## Mo1 Se4 W1 in C2/m, vanadium-for-Mo substitution, on 1 of 4 sublattice sites
DFT-HSE06 results
computed widest gap near the Fermi level: 0.742 eV
computed gap between filled and empty levels: 0.000 eV
lab value: Mo0.5W0.5Se2 (monolayer, P63/mmc): optical gap = 1.57 eV (monolayer, 300 K, photoluminescence)